GGA-PBEsol gives NiCuAl (Cmcm, no. 63) a volume of 11.6 Å³ per atom.
HSE predicts that bismuth oxytelluride (I4/mmm, no. 139) (-0.8% biaxial strain in the (110) plane) (remark: without LO-TO splitting) has a highest zone-center phonon frequency of 411 cm⁻¹.
vdW-DF2 gives BaCoNiP₂ (I-4m2, no. 119) a density of states within about 0.2 eV of the Fermi level of 0.951 states/eV per atom, a spin polarisation near the Fermi level of -15.55 % and a largest spin moment on one atom of 0.611 μB.
DFT-LDA predicts that BaPtTe (I4₁md, no. 109) has a density of states within about 0.4 eV of the Fermi level of 0.214 states/eV per atom.
r²SCAN predicts that Cr3Si-type Nb₃Rh (-2% biaxial strain in the (111) plane) has a volume of 16.7 Å³ per atom. Measurements on unstrained Nb3Rh (Pm-3n) find a volume of 16.73 Å³/atom (diffraction).
BEEF-vdW predicts that TaTiRu₄Rh₂ (P4/mmm, no. 123) has a formation energy of -0.33 eV per atom.
r²SCAN predicts that CoAg₇ (Fmmm, no. 69) has a volume of 16.7 Å³ per atom.
r²SCAN gives SiGe₃O₈ (P-4, no. 81) a mean electronic relative permittivity of 2.500, a long-wavelength refractive index (mean over directions) of 1.581 and a birefringence (extraordinary less ordinary index) of 0.012.
DFT-LDA gives dimolybdenum nitride (P6₃/mmc, no. 194) a volume of 11.5 Å³ per atom. As measured, Mo2N (I41/amd) has a volume of 11.76 Å³/atom (diffraction).
PET-MAD-S 1.6 (machine-learned potential) gives LaLuCu₂O₂Se₂ (P4mm, no. 99) a volume of 16.9 Å³ per atom.
GGA-PBEsol predicts that ScIn₂S₄Br (C2/m, no. 12) (remark: doubtful: the gap is so narrow that the bands may be inverted) has a mean electron effective mass of 0.53 electron masses.
SevenNet-l3i5 (machine-learned potential) gives Pb₂SnNbO₆ (R3m, no. 160) a volume of 16.3 Å³ per atom.